Ti2VSi2 (P4/mbm, no. 127) (uniaxial [110] strain of -0.5%) was studied in HISS, where its cell volume per atom equals 14.0 Å³/atom.
ScBi5Ga2O2 (I4/mmm, no. 139) was studied in MACE-MPA-0 (machine-learned potential), where its maximum zone-centre phonon frequency ω_max of the modelled cell equals 502.9 cm-1.
Within r2SCAN meta-GGA, PtRu3 (Pm-3m, no. 221) is found to have a λ of 0.628 and an electron mean free path λ (300 K) of 5.031 nm.
Within MGGAC, Mg2CdZnS4 (R3m) is found to have a calculated electronic band gap of 2.13 eV.
Within HSE06 hybrid DFT, CoPSe (P2_13, no. 198) (lattice parameters set to RhPSe values) is found to have a frequency of the lowest Γ-point optical mode (negative values denote imaginary frequencies) of 150.8 cm-1.
NbCu (P2/m, no. 10) was studied in DFT-LDA, where its cell volume per atom equals 14.1 Å³/atom.
orthorhombic CdP2 (uniaxial [010] strain of -1.5%) was studied in r²SCAN50, where its calculated electronic band gap equals 4.24 eV. Experimentally, unstrained CdP2 (P43212) has a band gap of 2.02 eV (single crystal, 293 K).
Within MS1, In3PtSn8 (Pm-3m) is found to have a cell volume per atom of 28.0 Å³/atom.
HfTaSe2Te2 (P-3m1, no. 164) was studied in HSE06 hybrid DFT, where its calculated electronic band gap equals 0.00 eV.
Within HSE06 hybrid DFT, Cs2K2BeBi2 (R-3m, no. 166) is found to have a calculated smallest direct gap of 1.035 eV.
BAl6Sb3As4 (C2/m, no. 12) was studied in r2SCAN meta-GGA, where its formation energy per atom equals 0.14 eV per atom.
Within HSE06 hybrid DFT, Sr2LaRuO6 (R-3, no. 148) (remark: not the ground state) is found to have a net spin moment of 0.30 μ_B/atom.
Within HSE03, HfTiNb8 (Cmmm) (+4.5% biaxial strain in the (010) plane) is found to have a cell volume per atom of 18.7 Å³/atom.
SrPdPt2O6 (Cmmm) (+3% biaxial strain in the (100) plane) was studied in SevenNet-0 (machine-learned potential) (remark: without LO-TO splitting), where its ω_max(Γ) equals 640 cm-1.
PbMoF6 (R-3, no. 148) was studied in HSE06 hybrid DFT (remark: doubtful), where its calculated electronic band gap equals 2.20 eV.
BaSrCa2O4 (Cmmm, no. 65) was studied in GGA-PBEsol (remark: doubtful), where its electron band mass equals 0.55 m0.